compound, space group, case, method, volume [Å³ per atom], experiment
CaP6, Pm-3m, -, DFT (PBEsol), 25.8, -
tetragonal TiTaNb2N4, "P4mm, #99", -, DFT (PBEsol), 10.2, -
PdAgSnSb, P3m1, -, PW91, 22.6, -
SbI, P63/mmc, -, MACE-MPA-0 (machine-learned potential), 31.9, -
rhombohedral Sb, -, at a pressure of 1.5 GPa, PBE+SOC, 30.9, "Sb (R-3m) at ambient pressure: volume 29.96 Å³/atom (4 K, diffraction)"
Ti2CAl MAX phase, -, -, PET-MAD-S 1.6 (machine-learned potential), 13.9, -
CuAu-ordered GaAlAs2, P-4m2, -, DFT (PBEsol), 23.0, -
cubic ScAg2Mg, "Fm-3m, #225", -, DFT (PBEsol), 18.4, -
rhombohedral ScInN2, "R3m, #160", -, DFT (PBE), 15.3, -
CsCl-type CoAl, -, (001) in-plane biaxial strain of -0.8%, EAM (force field), 13.1, -
rock-salt CaSe, -, -, DFT (PBE), 26.4, -
antifluorite Li2Se, "Fm-3m, #225", -, CHGNet 0.3.0 (machine-learned potential), 18.0, volume 18.05 Å³/atom (diffraction)
GaBAs2, P-4m2, -, DFT (PBEsol), 18.0, -
graphite (C), "P6_3/mmc, #194", -, GFN1-xTB (tight binding), 8.5, volume 8.82 Å³/atom (diffraction)
hexagonal CdPd, "P-6m2, #187", -, PET-OMat-S (machine-learned potential), 18.0, CdPd (P4/mmm): volume 16.64 Å³/atom (diffraction)
TiSiC2, P-4m2, +1% biaxial strain in the (110) plane, DFT (PBEsol), 11.7, -
NaCl-type NaBr, -, -, DFT (PBE), 27.6, "volume 26.65 Å³/atom (305 K, diffraction)"
MgCu2, P6/mmm, -, WC, 13.9, MgCu2 (Fd-3m): volume 14.42 Å³/atom (diffraction)
TaWMoP3, P-6, -, r2SCAN meta-GGA, 14.9, -
cubic SrNa, "Pm-3m, #221", -, PBE+SOC, 44.3, -
fluorite CdF2, "Fm-3m, #225", (001) in-plane biaxial strain of +0.75%, DFT (PBEsol), 13.1, unstrained CdF2 (Fm-3m): volume 13.03 Å³/atom (diffraction)
rhombohedral InScAl2N4, "R-3m, #166", -, PET-MAD-S 1.6 (machine-learned potential), 10.1, -
tetragonal MoCoCu2, "P4mm, #99", -, DFT (PBEsol), 12.0, -
cubic Ti, "Fm-3m, #225", at a pressure of 8 GPa, DFT-LDA, 15.2, Ti (P63/mmc) at ambient pressure: volume 17.66 Å³/atom (diffraction)